Calculated properties

Task: estimate the PBE+D3(BJ) result for monoclinic Ti<sub>2</sub>SiTe<sub>6</sub> (C2/m) (under biaxial strain of +2% in the (001) plane).
Answer: DOS near E<sub>F</sub> (about ±0.2 eV) 0.464 states/eV per atom and mean biaxial stress (tension positive) 1.720 GPa

Task: estimate the SevenNet-0 (machine-learned potential) result for RuPdIr2Ge4 (Pm) (remark: doubtful: it relaxed to a cell whose proportions differ from the given one's by over 8%).
Answer: bulk elastic modulus 132 GPa

Q: What does r²SCAN give for SnGeO4 (P321)?
A: The heat of formation is -1.6 eV atom⁻¹.

Task: estimate the DFT-LDA result for tetradymite-type Bi<sub>2</sub>Se<sub>2</sub>Te.
Answer: calculated direct gap E<sub>g</sub>,dir 0.449 eV
Measurements on Bi2Se2Te (alloy, R-3m) find a band gap of 0.25 eV (ARPES at 10-80 K).

Task: estimate the r²SCAN result for tetragonal gadolinium oxytelluride (I4/mmm) (remark: without LO-TO splitting).
Answer: highest-frequency Γ mode without LO–TO splitting 492 cm^-1

Q: What does DFT-LDA give for orthorhombic Na<sub>4</sub>AgCl<sub>5</sub> (Immm) (-1.5% uniaxial deformation along [010]) (remark: doubtful)?
A: The direction-averaged hole mass m<sub>h</sub> (harmonic mean) is 1.552 m0.

Q: What does PW91 give for hexagonal LaMn<sub>2</sub>Li<sub>3</sub> (P6/mmm)?
A: The magnetic moment is 0.0 μ_B/atom.

Task: estimate the WC result for CdZnSSe (P3m1) (-2.4% uniaxial strain along [0001], other dimensions held).
Answer: calculated bandgap energy 0.7 eV
In experiments on Cd0.5Zn0.5S0.5Se0.5 (wurtzite, P63mc), the band gap is 2.45 eV (film, 300 K, optical transmission).

Task: estimate the GGA-PBEsol result for tetragonal CdHgS<sub>2</sub> (P-4m2) (-1% uniaxial deformation along [110]).
Answer: calculated bandgap energy 0.2 eV

Task: estimate the GGA-PBE result for rhombohedral calcium carbodiimide (R-3m) (+2.4% uniaxial deformation along [11-20]).
Answer: calculated direct gap E<sub>g</sub>,dir 4.290 eV

Q: What does GGA-PBEsol give for Mn2FeNi (P4/mmm) (+1.5% biaxial strain in the (100) plane, other dimensions held) (remark: doubtful)?
A: The DOS near E<sub>F</sub> (about ±0.2 eV) is 1.438 states/eV per atom, the mean magnitude of the group velocity on the Fermi surface is 2.547 10⁵ m/s, the total energy per atom referenced to zero strain is 9.091 meV atom⁻¹ and the mean biaxial stress (tension positive) is 9.249 GPa.

Q: What does GGA-PBEsol give for TiPb2O6 (C222)?
A: The atomic volume is 24 Å³/atom.

Q: What does Stillinger-Weber (force field) give for rhombohedral CdHgSeTe (R3m) (under biaxial strain of +1% in the (0001) plane)?
A: The total energy per atom referenced to zero strain is 1.601 meV atom⁻¹ and the mean biaxial stress (tension positive) is 0.827 GPa.

Q: What does HSE give for a sheet of TlGaSSe?
A: The calculated direct gap E<sub>g</sub>,dir is 1.157 eV.

Q: What does LAK give for orthorhombic Ta<sub>3</sub>WO<sub>8</sub> (Cmmm) (remark: doubtful: it includes the strain energy of another functional's geometry)?
A: The heat of formation is -2.7 eV atom⁻¹.

Q: What does rev-vdW-DF2 give for trigonal Ti<sub>2</sub>PtS<sub>2</sub>Se<sub>4</sub> (P3m1) (in the Sn<sub>2</sub>PtS<sub>2</sub>Se<sub>4</sub> lattice)?
A: The average nearest-neighbour interatomic distance is 2.549 angstrom and the average nearest-neighbor distance at the 6-coordinate Ti site is 2.593 angstrom.

Task: estimate the revTPSS result for tetragonal La<sub>2</sub>TiFeO<sub>6</sub> (P4/mmm).
Answer: DOS near E<sub>F</sub> (about ±0.2 eV) 0.201 states/eV per atom and degree of spin polarisation around E<sub>F</sub> -64.07 %

Task: estimate the r²SCAN+rVV10 result for monoclinic MoSn<sub>2</sub>S<sub>6</sub> (C2/m) (-2% uniaxial deformation along [100]).
Answer: magnetic moment 0.2 μ_B/atom

Q: What does RPBE give for rhombohedral Mg<sub>2</sub>STe (R3m)?
A: The calculated bandgap energy is 1.6 eV.

Q: What does PET-OMat-S (machine-learned potential) give for rhombohedral Nb<sub>2</sub>Ru<sub>3</sub> (R-3m) (remark: without LO-TO splitting)?
A: The highest-frequency Γ mode without LO–TO splitting is 212 cm^-1.

Q: What does GGA-PBE give for Ba2ZrPbO6 (P4/mmm)?
A: The average electron effective mass is 0.19 m0.

Task: estimate the DFT-LDA result for monoclinic In<sub>2</sub>GaAlO<sub>6</sub> (Cm).
Answer: atomic volume 11 Å³/atom

Q: What does GGA-PBEsol give for CdCr2Se4 (Fd-3m) (on the lattice of CdCr2S4)?
A: The single-crystal elastic constant C11 is 142.6 GPa, the single-crystal elastic constant C12 is 144.0 GPa, the single-crystal elastic constant C44 is 26.07 GPa and the maximum atom-resolved spin moment is 2.601 μB.

Task: estimate the r²SCAN+D3(BJ) result for a sheet of antimony tritelluride.
Answer: calculated direct gap E<sub>g</sub>,dir 1.077 eV